1. Ac3LaO6 [P-3m1]: DD-RSH-CAM theoretical Eg (DD-RSH-CAM) 6.21 eV
2. TaLiO2 [P63/mmc]: r²SCAN+rVV10 formation energy per atom -2.63 eV/atom
3. AgTa3S6 [P321]: r²SCAN+rVV10 modulus of elasticity in shear 26 GPa, E 69 GPa
4. In2LiAsTeSe [Imm2]: r²SCAN+rVV10 formation energy per atom -0.70 eV/atom
5. ScNi4Si [Cmmm], (111) surface, no spin: r2SCAN E_surf 2.28 J/m²
6. LaRh6As4 [P-6m2], interstitial H: r2SCAN H binding energy (one added atom) -0.68 eV, volume change on inserting one H atom 7.6 Å³, change in the cell's net magnetic moment due to a single hydrogen interstitial 0.00 μB
7. V3Ti2B2N3 [Cmmm]: r2SCAN maximum on-site magnetic moment 0.98 μB, saturation magnetic polarisation Js 0.00 T, magnitude of the spin polarisation P at the Fermi energy 0.00 %, energy advantage of parallel spin alignment over the best alternative arrangement -58 meV per magnetic atom
8. InAg4Na19Ge8Se28 [P-1]: HSEsol formation energy per atom -0.81 eV/atom
9. TaW3Si8 [P4/mmm]: r2SCAN formation energy per atom -0.32 eV/atom
10. Ta7N9 [Immm]: r2SCAN cell volume per atom 11.4 Å3/atom
11. Zr5Ge3O16 [P-4]: PBEsol ρ 6.05 g/cm³, signed distance to the hull of all other phases (positive above) 14 meV/atom
12. MnCu2N2 [R-3m], (10-11) facet: r2SCAN E_surf 0.81 J/m²
13. InW2N3 [P-6m2]: r2SCAN theoretical bandgap 0.00 eV
14. VNi6O8 [Fm-3m]: r²SCAN+U ρ 6.05 g/cm³, signed distance to the hull of all other phases (positive above) 48 meV/atom
15. AlAg2F5 [Immm]: r²SCAN+rVV10 formation energy per atom -2.56 eV/atom
16. NiY2Sb2 [P-4m2], (001) facet: r2SCAN ΔE_ads of undissociated H2 at the r²SCAN level -0.15 eV
17. NiAgO2 [Pmmn]: r2SCAN cell volume per atom 10.8 Å3/atom [expt.: NiAgO2 (R-3m): volume = 11.45 Å³/atom (diffraction)]
18. Ca2SbI [R-3m]: r²SCAN+rVV10 ρ 4.00 g/cm³, signed distance to the hull of all other phases (positive above) 14 meV/atom, E_coh per atom 3.65 eV/atom
19. V5Mg2B12 [R-3m]: r2SCAN ρ 4.35 g/cm³, E_coh per atom 5.94 eV/atom, DOS at the Fermi level 0.363 per eV per atom
20. Sc3ZrP4 [Cmmm]: r2SCAN magnetic moment 0.00 μB per atom
21. L12 AuPd3: r2SCAN (remark: the magnetic order is undecided) maximum on-site magnetic moment 0.25 μB, saturation magnetic polarisation Js 0.14 T, magnitude of the spin polarisation P at the Fermi energy 34 %, energy advantage of parallel spin alignment over the best alternative arrangement 3 meV per magnetic atom
22. HgMg3Se4 [I-42m], (102) facet: r²SCAN+rVV10 E_surf 0.55 J/m²
23. VAg2RbSe3S [P1]: r2SCAN ρ 4.22 g/cm³, signed distance to the hull of all other phases (positive above) 13 meV/atom, E_coh per atom 3.45 eV/atom
24. AlCu2Sr2 [Immm], (231) facet: r2SCAN E_surf 0.73 J/m²